When Al4SiC4 (P63mc) is measured, the band gap is 2.5 eV (hexagonal wurtzite-type Al4SiC4, phase modulated spectroscopic ellipsometry). r2SCAN-L gives hexagonal Al4SiC4 a calculated band gap of 1.33 eV. SCAN gives tetragonal BaCaTe2 [P4/mmm, #123] a formation energy of -1.85 eV per atom.